Calculated properties

## Fe2PtGa [F-43m]
r²SCAN results
modulus of rigidity: 56 GPa
E: 152 GPa

## Mg4Sb2O9 [P-3c1]
r²SCAN results
enthalpy of formation: -2.38 eV/atom

## BPH [Cm], point defect Si_P
the study of a defect (r2SCAN+rVV10, against HSE06's band edges) results
defect formation energy for a midgap Fermi level, minimized over the allowed atomic chemical potentials: 0.29 eV

## TiCuAg2 [Pmmn]
r²SCAN results
modulus of rigidity: 43 GPa
E: 116 GPa

## La6Mg5Be7P6N24 [P1]
r2SCAN+U ΔSCF, scaled to measurement results
estimated E_abs (Ce³⁺, lowest 4f→5d): 2.25 eV

## CsSc3Pt2Sn [I4/mmm]
r²SCAN results
K0: 24 GPa

## Zr2IrAu2In (010) surface [Amm2]
LDA results
workfunction: 4.50 eV

## Sr5MoO8 [Pnnm]
r²SCAN results
magnetization M: 0.00 Bohr magnetons per atom

## Al2V4O13 [C2/m]
r²SCAN results
modulus of rigidity: 74 GPa
E: 192 GPa

## Zr5InBi3 [P63/mcm]
r²SCAN results
magnetization M: 0.00 Bohr magnetons per atom

## Th2S3-type titanium(III) oxide (013) surface
r2SCAN+U results
E_ads (NH3, metal/metalloid ion site): -1.05 eV

## CaPtBi [F-43m]
r2SCAN+rVV10 results
K0: 76 GPa

## LiFeB4 [Pbam], spin-paired calculation
r²SCAN results
V/N: 8.1 Å3/atom

## V2Se9 [C2/c]
HSE06 results
calculated Eg^dir: 1.74 eV
calculated band gap with SOC: 1.63 eV

## AgAuScInO4 (10-14) surface [R3m]
r2SCAN+rVV10 results
surface energy: 1.00 J m⁻²

## cristobalite-like germanium diselenide [I-42d]
r²SCAN results
high-frequency dielectric constant ε∞ (r2SCAN): 6.93

## KCu3Ni3Sc(P2O7)4 [P2]
r2SCAN+U results
remark: the magnetic order is undecided
largest local moment: 1.75 Bohr magnetons
magnetization: 0.07 T
energetic preference for ferromagnetism over the lowest-lying alternative ordering: -4 meV per magnetic atom

## KPdVO4 [C2/m]
r2SCAN+rVV10 results
K0: 33 GPa

## NbReO6 [P-421m], spin-paired calculation
r2SCAN+rVV10 results
V/N: 12.1 Å3/atom

## delafossite CuGaO2 [R-3m]
DD-r2SCANH with spin-orbit coupling results
calculated band gap: 2.90 eV
expt.: band gap = 2.55 eV (powder, optical absorption)

## Na2Mg2Zr8In3N4 [P3m1]
r²SCAN results
area-weighted mean surface energy from the Wulff construction: 0.70 J m⁻²
area fraction of the dominant facet family in the Wulff shape: 62 %
flatness of the Wulff construction: 3.05
equilibrium crystal shape (ECS) elongation: 1
sphericity of the Wulff shape: 0.72
energy of formation for a particle 5 nanometres in size: -0.825 eV/atom

## Y2MgTe4 [Pnma]
HSE06 results
calculated band gap: 1.96 eV

## CaSc7In8Te16 [C2/m]
r²SCAN results
modulus of rigidity: 23 GPa
E: 57 GPa

## CsDySe2 [R-3m]
the Hubbard-I limit (on PBEsol, with multiplets scaled to measurement) results
valence state of the f-block ion (Hubbard-I limit): 3
energy to transfer an electron from the valence band to the f shell (Hubbard-I): 3.5 eV

## Ca2Rh6B [Fm-3m]
PBEsol results
K0: 172 GPa

## Y5Ge3C [P63/mcm], (0001) surface
PBEsol results
workfunction: 2.62 eV

## tetragonal CaTiO3 [I4/mcm], (112) surface
r2SCAN+rVV10 results
surface energy: 1.40 J m⁻²

## PbMnO3 [R-3]
r²SCAN results
ρ: 6.53 g/cm³
cohesive energy: 4.68 eV/atom

## EuMg2Au4 [I4/mmm]
r²SCAN results
magnetization M: 1.01 Bohr magnetons per atom

## SrHfZn3 [R-3m]
r2SCAN+rVV10 results
modulus of rigidity: 24 GPa
E: 63 GPa

## Mg2CdAs2 [Ibca]
HSE06 results
calculated Eg^dir: 1.42 eV
calculated band gap with SOC: 1.33 eV

## AcNiBi2 [P4/nmm]
PBEsol results
calculated band gap: 0.00 eV